First-principles data

We ran PET-OMat-S+D3(BJ) (machine-learned potential) on 1T-tin diselenide (space group P-3m1) and found that its lowest optical phonon at the zone centre (negative if imaginary) is 118.5 cm⁻¹.

When Mg3MnCr8O16 (space group Cm) is calculated with DFT-r2SCAN, the largest spin moment on one atom is 4.440 μB.

We ran DFT-PBEsol on AlB2GaN4 (space group Amm2) ([100] axis strained by +2%, remaining dimensions unchanged) (remark: without LO-TO splitting) and found that its top optical phonon is 923 cm-1.

We ran DFT-PBEsol on ordered Cd0.4Zn0.6Te (space group R3m) and found that its volume is 30.4 Å³/atom.

When Hf2O8SiZr (space group Cm) (10 GPa) is calculated with DFT-PBE (remark: doubtful), the mean electron mass is 2.60 m_e.

When F2N2SiTi (space group Cmmm) is calculated with DFT (LDA) (remark: doubtful), the lowest optical phonon at the zone centre (negative if imaginary) is -264.2 cm⁻¹.

We ran PBE+D3(BJ) on AsClTa (space group R3m) and found that its volume is 19.3 Å³/atom.

When InN2Y (space group C2/m) ([100] axis strained by +2%, remaining dimensions unchanged) is calculated with DFT-PBEsol, the calculated smallest direct gap is 0.491 eV.

We ran PET-MAD-S 1.6 (machine-learned potential) on 2H delafossite copper gallium oxide (biaxially strained by -1% in the (0001) plane) and found that its volume is 10.7 Å³/atom. In the lab, unstrained CuGaO2 (R-3m) shows a volume of 11.32 Å³/atom (diffraction).

When MoO5Zr (space group Pmn21) is calculated with PET-OMAD-S (machine-learned potential), the volume is 14.3 Å³/atom.

When Ge5Si7 (space group Cm) is calculated with DFT (LDA) (remark: doubtful: it includes the strain energy of another functional's geometry), the energy of formation is 0.02 eV/atom.

When ordered Ge1.25Si0.75C (space group Pm) is calculated with DFT-PBE, the calculated band gap is 0.00 eV.

We ran DFT-PBEsol on zircon-type thorium germanate (under uniaxial strain of -2% in the [100] direction) (remark: without LO-TO splitting) and found that its top optical phonon is 819 cm-1.

We ran PET-MAD-S 1.6+D3(BJ) (machine-learned potential) on B4N3P (space group P-6m2) and found that its energy of formation is -0.33 eV/atom.

We ran DFT-HSE06 on GeO8Zr3 (space group P2/m) (with the lattice vectors of Sn3GeO8) and found that its calculated smallest direct gap is 4.044 eV.

When NbNiSi4 (space group F222) (6 GPa) is calculated with PET-MAD-S 1.6 (machine-learned potential), the volume is 13.0 Å³/atom.

We ran DFT-PBE on CsCrP2Se7 (space group C2) (at 1.5 GPa) and found that its largest spin moment on one atom is 2.824 μB.

We ran DFT-r2SCAN on Fe3NiO8Ti2 (space group C2/c) and found that its largest spin moment on one atom is 3.640 μB.

We ran DFT-PBEsol on SbTe4 (space group P4/mcc) and found that its volume is 30.8 Å³/atom.

When Ge3V (space group Pm-3n) (under uniaxial strain of -1.5% in the [111] direction) is calculated with CHGNet 0.3.0 (machine-learned potential), the volume is 17.0 Å³/atom.

When ordered Sc0.8In0.2N (space group C2/m) is calculated with SevenNet-l3i5 (machine-learned potential), the energy of formation is -1.50 eV/atom.

When F2HfN2Zr (space group P-4m2) (under uniaxial strain of +3% in the [110] direction) is calculated with DFT-PBEsol, the static permittivity is 35.2.

We ran DFT (LDA) on ordered Hf0.5Ti0.5Si (space group Cmmm) and found that its density of states within about 0.2 eV of the Fermi level is 0.478 states/eV per atom.

When ordered Si0.5Ge0.5 (space group C2/m) (biaxially strained by +1.5% in the (100) plane) is calculated with DFT-PBEsol, the mean electron mass is 0.28 m_e.